Formula & Symmetry & Case & lab value & Theory & Remark & Volume [Å³/atom] \\
\hline
CdHfF6 & Fm-3m & - & - & DFT-PBEsol & - & 18.7 \\
CsN$_{2}$ & I4/mmm & - & - & DFT-PBEsol & - & 24.8 \\
CuHfN$_{2}$ & P3m1 & - & - & hybrid DFT (HSE06) & - & 11.8 \\
Co6N & P-31m & - & - & hybrid DFT (HSE06) & - & 11.5 \\
Ru3Co2Al5 & P4/mmm & - & - & HISS & - & 12.3 \\
HfNbIn & I4mm & - & - & r²SCAN+SOC & - & 20.4 \\
CsSrCO3F & P-6m2 & - & - & hybrid DFT (HSE06) & - & 17.9 \\
SnSiS4 & I-4 & - & - & DFT (LDA) & - & 23.0 \\
SrCa$_{3}$Rh & Pm$\bar{3}$m & - & - & PET-OMAD-S (machine-learned potential) & - & 34.5 \\
Hf$_{3}$C$_{2}$O & P$\bar{3}$m1 & - & - & SevenNet-0 (machine-learned potential) & - & 12.3 \\
Mn$_{3}$CoB$_{2}$ & Fmm2 & - & - & DFT-PBEsol & - & 8.5 \\
LaSeF & P63/mmc & - & - & PET-MAD-S 1.6 (machine-learned potential) & - & 21.2 \\
ZrTi2O & Imma & - & ZrTi2O (Cmmm): volume 15.04 Å³/atom (diffraction) & DFT (r2SCAN) & doubtful: the cells may differ in a second way, such as a distortion that only some of them made, so their differences needn't come from the stated change & 14.9 \\
Heusler VRu$_{2}$Ga & - & - & - & SevenNet-l3i5 (machine-learned potential) & - & 13.7 \\
AuHSe & Aem2 & - & - & r²SCAN+D3(BJ) & - & 20.0 \\
Sc4TiO8 & C2/m & +1.5% biaxial strain in the (010) plane & - & rigid-ion Morse (force field) & doubtful: it relaxed to a cell whose proportions differ from the given one's by over 8% & 13.5 \\
InSb & - & +3.6% uniaxial strain along [110] & unstrained InSb (F-43m): volume 33.85 Å³/atom (diffraction) & DFT (LDA) & - & 34.2 \\
full-Heusler MnCo$_{2}$Ge & - & -4.5% biaxial strain in the (001) plane & - & hybrid DFT (HSE06) & - & 11.2 \\
BaTaNO2 & P4mm & - & - & DFT-PBEsol & - & 13.9 \\
La$_{2}$GaTe & P4/mmm & - & - & DFT (LDA) & - & 30.5 \\
BaRh$_{3}$B$_{2}$ & P6/mmm & +1% biaxial strain in the (0001) plane & - & mBEEF & - & 14.1 \\
Zn3Al2S5Se & R3 & -1.5% biaxial strain in the (0001) plane & - & DFT (r2SCAN) & - & 20.8 \\
AlB$_{3}$N$_{3}$Sb & R3m & - & - & DFT (r2SCAN) & - & 10.1 \\
BaZn$_{2}$ & P6/mmm & - & - & DFT (r2SCAN) & - & 28.2 \\